Computed values

HSE06+D3 predicts that antifluorite K<sub>2</sub>ReBr<sub>6</sub> (space group Fm-3m, No. 225) has a largest local moment of 2.01 Bohr magnetons, a magnetisation μ<sub>0M</sub> of 0.00 T and a min(E<sub>non</sub>-FM) − E<sub>FM</sub> of -17 meV per magnetic atom.

DFT (r2SCAN) gives C2 Gd4 O1 Se1 (space group R-3m, No. 166) (remark: the magnetic order is undecided) a largest local moment of 6.95 Bohr magnetons, a magnetisation μ<sub>0M</sub> of 0.00 T, a spin polarization ratio at the Fermi energy (absolute value) of 0.0 % and a min(E<sub>non</sub>-FM) − E<sub>FM</sub> of -1 meV per magnetic atom.

r2SCAN+U predicts that Cr1 Ni1 O5 P1 (space group C2/c, No. 15) (remark: the magnetic order is undecided) has a largest local moment of 2.45 Bohr magnetons, a magnetisation μ<sub>0M</sub> of 0.14 T and a min(E<sub>non</sub>-FM) − E<sub>FM</sub> of -17 meV per magnetic atom.

DFT (r2SCAN) predicts that Ru1 Ti3 Zn2 Zr3 (space group P-62m, No. 189) has a largest local moment of 0.60 Bohr magnetons, a magnetisation μ<sub>0M</sub> of 0.28 T, a spin polarization ratio at the Fermi energy (absolute value) of 1 % and a min(E<sub>non</sub>-FM) − E<sub>FM</sub> of 8.3 meV per magnetic atom.

r2SCAN+rVV10 predicts that Fe1 La1 Si1 (space group P4/nmm, No. 129) has a largest local moment of 2.39 Bohr magnetons, a magnetisation μ<sub>0M</sub> of 0.00 T, a spin polarization ratio at the Fermi energy (absolute value) of 0.0 % and a min(E<sub>non</sub>-FM) − E<sub>FM</sub> of -145 meV per magnetic atom.

DFT (PBE) predicts that Co4 Ge2 Hf1 (space group P4<sub>2</sub>/mnm, No. 136) has a largest local moment of 0.67 Bohr magnetons, a magnetisation μ<sub>0M</sub> of 0.00 T, a spin polarization ratio at the Fermi energy (absolute value) of 0.0 % and a min(E<sub>non</sub>-FM) − E<sub>FM</sub> of -5 meV per magnetic atom.

DFT (PBE) gives La4 Mn2 O5 P2 (space group R-3m, No. 166) a largest local moment of 3.11 Bohr magnetons, a magnetisation μ<sub>0M</sub> of 0.00 T and a min(E<sub>non</sub>-FM) − E<sub>FM</sub> of -182 meV per magnetic atom.

r2SCAN+U predicts that F5 N1 Na3 V1 (space group P1, No. 1) has a largest local moment of 1.69 Bohr magnetons and a magnetisation μ<sub>0M</sub> of 0.00 T.

DFT (r2SCAN) gives F7 Ir1 K1 Pd1 (space group C2/c, No. 15) a largest local moment of 1.32 Bohr magnetons, a magnetisation μ<sub>0M</sub> of 0.00 T and a min(E<sub>non</sub>-FM) − E<sub>FM</sub> of -20 meV per magnetic atom.

DFT (r2SCAN) gives CsRb2UF7 (space group P4/mbm) (remark: the magnetic order is undecided) a largest local moment of 1.64 Bohr magnetons and a magnetisation μ<sub>0M</sub> of 0.10 T.

r2SCAN+D4 gives Hf1 I6 Nb1 (space group P-62m, No. 189) a largest local moment of 1.50 Bohr magnetons, a magnetisation μ<sub>0M</sub> of 0.08 T, a spin polarization ratio at the Fermi energy (absolute value) of 100 % and a min(E<sub>non</sub>-FM) − E<sub>FM</sub> of 26 meV per magnetic atom.

DFT (r2SCAN) gives Cu2 Eu1 Ge2 (space group I4/mmm, No. 139) a largest local moment of 6.73 Bohr magnetons, a magnetisation μ<sub>0M</sub> of 0.00 T, a spin polarization ratio at the Fermi energy (absolute value) of 0.0 % and a min(E<sub>non</sub>-FM) − E<sub>FM</sub> of -10 meV per magnetic atom. Experiment gives it an ordered moment of 6.7 μB (polycrystal, for Eu, 5 K, neutron powder diffraction).

r2SCANh gives FeO (space group C2/m) a largest local moment of 3.77 Bohr magnetons, a magnetisation μ<sub>0M</sub> of 0.28 T and a min(E<sub>non</sub>-FM) − E<sub>FM</sub> of -81 meV per magnetic atom. In the lab, FeO (Fm-3m) shows an ordered moment of 4.03 μB (for Fe, for the composition Fe₀.₉₉O, at 8 K, by neutron diffraction, on a powder).

r2SCAN+U gives Cu1 F7 Ti1 Tl1 (space group P2<sub>1</sub>, No. 4) a largest local moment of 0.71 Bohr magnetons, a magnetisation μ<sub>0M</sub> of 0.00 T and a min(E<sub>non</sub>-FM) − E<sub>FM</sub> of -111 meV per magnetic atom.

r2SCAN+U+rVV10 gives Br4 F2 Ti1 V1 (space group P2/c, No. 13) (remark: the magnetic order is undecided) a largest local moment of 1.55 Bohr magnetons, a magnetisation μ<sub>0M</sub> of 0.19 T and a min(E<sub>non</sub>-FM) − E<sub>FM</sub> of 0.2 meV per magnetic atom.

DFT (r2SCAN) gives Eu1 K1 Na1 Nb1 O5 (space group P4/nmm, No. 129) a largest local moment of 6.03 Bohr magnetons, a magnetisation μ<sub>0M</sub> of 0.00 T and a min(E<sub>non</sub>-FM) − E<sub>FM</sub> of -3 meV per magnetic atom.

DFT (r2SCAN) predicts that Cl1 Co1 Cs2 Cu1 S2 (space group Cccm, No. 66) has a largest local moment of 2.14 Bohr magnetons, a magnetisation μ<sub>0M</sub> of 0.00 T and a min(E<sub>non</sub>-FM) − E<sub>FM</sub> of -188 meV per magnetic atom.

r2SCAN+rVV10 gives Cs2 H1 Mn4 Sb3 (space group Amm2, No. 38) a largest local moment of 3.77 Bohr magnetons, a magnetisation μ<sub>0M</sub> of 0.00 T and a min(E<sub>non</sub>-FM) − E<sub>FM</sub> of -287 meV per magnetic atom.

r2SCAN+U predicts that LiV2F6 (space group R3) has a largest local moment of 2.10 Bohr magnetons, a magnetisation μ<sub>0M</sub> of 0.56 T and a min(E<sub>non</sub>-FM) − E<sub>FM</sub> of 4 meV per magnetic atom.

DFT (r2SCAN) gives Co3 Cu3 O8 (space group Pmm2, No. 25) a largest local moment of 2.45 Bohr magnetons, a magnetisation μ<sub>0M</sub> of 0.09 T, a spin polarization ratio at the Fermi energy (absolute value) of 17 % and a min(E<sub>non</sub>-FM) − E<sub>FM</sub> of -41 meV per magnetic atom.

r2SCAN+rVV10 gives Mn1 Se1 (space group Cm, No. 8) a largest local moment of 4.25 Bohr magnetons, a magnetisation μ<sub>0M</sub> of 0.00 T and a min(E<sub>non</sub>-FM) − E<sub>FM</sub> of -155 meV per magnetic atom.

r2SCAN+rVV10 gives As1 Mn4 Na1 Se3 (space group P4mm, No. 99) a largest local moment of 3.99 Bohr magnetons, a magnetisation μ<sub>0M</sub> of 0.00 T and a min(E<sub>non</sub>-FM) − E<sub>FM</sub> of -435 meV per magnetic atom.

DFT (PBE) predicts that Cs1 Fe1 O2 (space group Cmce, No. 64) has a largest local moment of 3.09 Bohr magnetons, a magnetisation μ<sub>0M</sub> of 0.00 T and a min(E<sub>non</sub>-FM) − E<sub>FM</sub> of -598 meV per magnetic atom. Experiment gives Cs1 Fe1 O2 (Pbca) an ordered moment of 3.9 μB (for Fe, neutron powder diffraction).

r2SCAN+U gives perovskite TlMnO<sub>3</sub> a largest local moment of 3.42 Bohr magnetons, a magnetisation μ<sub>0M</sub> of 0.81 T, a spin polarization ratio at the Fermi energy (absolute value) of 73 % and a min(E<sub>non</sub>-FM) − E<sub>FM</sub> of 10 meV per magnetic atom.

r2SCAN+rVV10 predicts that Br3 Cs1 Eu1 (space group Pnma, No. 62) (remark: the magnetic order is undecided) has a largest local moment of 6.89 Bohr magnetons, a magnetisation μ<sub>0M</sub> of 0.42 T and a min(E<sub>non</sub>-FM) − E<sub>FM</sub> of 1 meV per magnetic atom.

r2SCAN+U gives Ag4 Fe5 O10 (space group P-1, No. 2) (remark: the magnetic order is undecided) a largest local moment of 3.93 Bohr magnetons, a magnetisation μ<sub>0M</sub> of 0.23 T, a spin polarization ratio at the Fermi energy (absolute value) of 13 % and a min(E<sub>non</sub>-FM) − E<sub>FM</sub> of -13 meV per magnetic atom.

DFT (PBE) gives Eu1 Ge2 Ni2 (space group I4/mmm, No. 139) a largest local moment of 6.65 Bohr magnetons, a magnetisation μ<sub>0M</sub> of 0.00 T, a spin polarization ratio at the Fermi energy (absolute value) of 0.0 % and a min(E<sub>non</sub>-FM) − E<sub>FM</sub> of -10 meV per magnetic atom.

DFT (r2SCAN) gives Ag2RuNbO6 (space group R-3) a largest local moment of 1.34 Bohr magnetons, a magnetisation μ<sub>0M</sub> of 0.00 T and a min(E<sub>non</sub>-FM) − E<sub>FM</sub> of -147 meV per magnetic atom.

DFT (r2SCAN) predicts that CoBe3 (space group I4/mmm) has a largest local moment of 0.90 Bohr magnetons, a magnetisation μ<sub>0M</sub> of 0.00 T, a spin polarization ratio at the Fermi energy (absolute value) of 0.0 % and a min(E<sub>non</sub>-FM) − E<sub>FM</sub> of -29 meV per magnetic atom.

r2SCAN+rVV10 gives F6 Fe1 Ru1 (space group P321, No. 150) a largest local moment of 3.95 Bohr magnetons, a magnetisation μ<sub>0M</sub> of 0.00 T and a min(E<sub>non</sub>-FM) − E<sub>FM</sub> of -77 meV per magnetic atom.

DFT (r2SCAN) gives Al1 Gd1 O5 Sr2 (space group Ima2, No. 46) a largest local moment of 6.86 Bohr magnetons, a magnetisation μ<sub>0M</sub> of 0.00 T and a min(E<sub>non</sub>-FM) − E<sub>FM</sub> of -1 meV per magnetic atom.

DFT (r2SCAN) predicts that B1 Cu1 F6 Li1 (space group C2/m, No. 12) (remark: the magnetic order is undecided) has a largest local moment of 0.76 Bohr magnetons, a magnetisation μ<sub>0M</sub> of 0.09 T and a min(E<sub>non</sub>-FM) − E<sub>FM</sub> of 0.0 meV per magnetic atom.